First-principles data

Q: What does r2SCAN give for Cu substituting for Au (next to 4 Ag and 8 Au) in Au5Ag4 in I4/mmm (1 in 15)?
A: The cell parameter a is 8.684 Å, the c-axis lattice parameter is 4.102 Å, the avg. dopant–NN distance (12 neighbors) is 2.862 Å and the relative change in volume per atom is -1.074 %.

Q: What does r2SCAN give for a calcium substitutional on gallium (4-fold site) in monoclinic gallium oxide (1 out of 12)?
A: The cell parameter a is 12.37 Å, the cell length b is 3.080 Å, the c-axis lattice parameter is 5.935 Å, the avg. dopant–NN distance (4 neighbors) is 2.137 Å and the relative change in volume per atom is 4.213 %.

Task: estimate the r2SCAN result for a lead substitutional on antimony (6-fold site) in LaSb5O12 in No. 166 (1 out of 10).
Answer: cell parameter a 7.345 Å, c-axis lattice parameter 16.64 Å, avg. dopant–NN distance (6 neighbors) 2.147 Å and relative change in volume per atom 1.799 %

Q: What does PBEsol give for hafnium silicon telluride (HfSiTe) in No. 129?
A: The cell parameter a is 3.643 Å, the c-axis lattice parameter is 9.462 Å, the crystallographic density D_x is 8.839 g/cc, the average nearest-neighbor distance is 2.746 Å and the average distance from Te to its 5 nearest neighbors is 3.040 Å.
Experiment gives HfSiTe (P4/nmm) a = 3.67, c = 9.73 Å (diffraction) and a density of 8.47 g/cm³ (calculated from lattice parameters).

Q: What does r2SCAN give for an yttrium substitutional on zirconium in intermetallic ZrMoAl6 in No. 123 (1 out of 4)?
A: The cell parameter a is 3.873 Å, the c-axis lattice parameter is 8.669 Å, the avg. dopant–NN distance (12 neighbors) is 2.916 Å and the relative change in volume per atom is 1.503 %.

Q: What does HSE06 give for S substituting for Br in RbCaBrI2 in P21/m (1 in 6)?
A: The cell parameter a is 9.487 Å, the cell length b is 4.703 Å, the c-axis lattice parameter is 9.986 Å, the average distance from the dopant atom to the nearest neighboring atom is 2.712 Å and the relative change in volume per atom is 0.506 %.

Task: estimate the HSE06 result for Ge substituting for Sb in RbSbF3Br in P-1 (1 in 6).
Answer: cell parameter a 4.660 Å, cell length b 7.753 Å, c-axis lattice parameter 8.970 Å, avg. dopant–NN distance (3 neighbors) 1.800 Å and relative change in volume per atom -0.431 %

Q: What does r2SCAN+rVV10 give for manganese nickel sulfide (MnNi2S6) in No. 12?
A: The cell parameter a is 11.25 Å, the cell length b is 3.320 Å, the c-axis lattice parameter is 9.468 Å, the crystallographic density D_x is 3.823 g/cc, the average nearest-neighbor distance is 2.260 Å and the β (conventional cell) is 116.4 degrees.

Task: estimate the r2SCAN result for a selenium substitutional on arsenic in In2Al2P3As in No. 8 (1 out of 4).
Answer: cell parameter a 13.57 Å, cell length b 4.041 Å, c-axis lattice parameter 6.992 Å, avg. dopant–NN distance (4 neighbors) 2.633 Å and relative change in volume per atom -0.075 %

Q: What does PBEsol give for scandium cadmium selenide (Sc2CdSe4) in No. 141?
A: The cell parameter a is 7.904 Å and the c-axis lattice parameter is 11.15 Å.

Q: What does r2SCAN give for a chlorine substitutional on selenium in calcium yttrium selenide (CaYSe2) in No. 166 (1 out of 14)?
A: The cell parameter a is 4.089 Å, the c-axis lattice parameter is 20.41 Å, the avg. dopant–NN distance (6 neighbors) is 3.016 Å and the relative change in volume per atom is -0.440 %.

Q: What does r2SCAN give for calcium tantalum iridium silicide (Ca2TaIr4Si3) in No. 115?
A: The cell parameter a is 4.106 Å and the c-axis lattice parameter is 10.42 Å.

Task: estimate the r2SCAN result for yttrium scandium aluminum nitride (YSc2Al2N5) in No. 12.
Answer: cell parameter a 5.422 Å, cell length b 15.74 Å, c-axis lattice parameter 5.415 Å, crystallographic density D_x 4.610 g/cc, average nearest-neighbor distance 2.135 Å and β (conventional cell) 109.2 degrees

Task: estimate the HSE06 result for barium tin telluride (BaSn2Te3) in No. 15.
Answer: cell parameter a 14.86 Å, cell length b 6.786 Å, c-axis lattice parameter 9.324 Å, crystallographic density D_x 5.638 g/cc, average nearest-neighbor distance 3.106 Å and β (conventional cell) 108.4 degrees

Task: estimate the r2SCAN result for CrPO5 in No. 9.
Answer: cell parameter a 7.200 Å, cell length b 6.842 Å and c-axis lattice parameter 7.158 Å

Task: estimate the r2SCAN result for a tin substitutional on tantalum in nickel tantalate (NiTa2O6) in No. 136 (1 out of 8).
Answer: cell parameter a 4.716 Å, c-axis lattice parameter 9.101 Å, avg. dopant–NN distance (6 neighbors) 2.055 Å and relative change in volume per atom -0.297 %